SCAN run on InAuSb2 in P-4m2 finished: N(E) within ~0.2 eV of EF = 0.471 states/eV per atom, ⟨vF⟩ = 7.217 10⁵ m/s
DFT-LDA run on WReS2Se2 in P-6m2, +0.8% biaxial strain in the (11-20) plane finished: N(E) within ~0.2 eV of EF = 0.380 states/eV per atom
DFT (PBE) run on NbRu in Cmmm finished: N(E) within ~0.2 eV of EF = 1.269 states/eV per atom, ⟨vF⟩ = 4.326 10⁵ m/s, relative energy E_rel vs. the CsCl-type polymorph = 96.67 meV atom⁻¹
DFT (PBEsol) run on Co2NiSn6 in P-3m1 finished: N(E) within ~0.2 eV of EF = 0.365 states/eV per atom
DFT-LDA run on NbMoN2 in P-3m1, at 15 GPa finished: N(E) within ~0.2 eV of EF = 0.333 states/eV per atom
DFT-LDA run on L10 FePt, +1% biaxial strain in the (001) plane, other dimensions held finished: N(E) within ~0.2 eV of EF = 0.743 states/eV per atom, ⟨vF⟩ = 4.496 10⁵ m/s, degree of spin polarisation around EF = -21.11 %, maximum spin magnetic moment on a single atom = 2.711 μB, strain-induced change in total energy = 4.316 meV atom⁻¹, ⟨σ∥⟩ (tension positive) = 5.390 GPa; vs experiment: FePt (P4/mmm): ordered moment 2.8 μB (for Fe, by neutron diffraction, on a bulk sample)
DFT (PBE) run on hcp Mg in P63/mmc, -2.4% biaxial strain in the (11-20) plane finished: N(E) within ~0.2 eV of EF = 0.377 states/eV per atom, ⟨vF⟩ = 9.997 10⁵ m/s, ⟨σ∥⟩ (tension positive) = -1.761 GPa
WC run on Au2In3Sb in R3m, -2.25% biaxial strain in the (0001) plane finished: N(E) within ~0.2 eV of EF = 0.377 states/eV per atom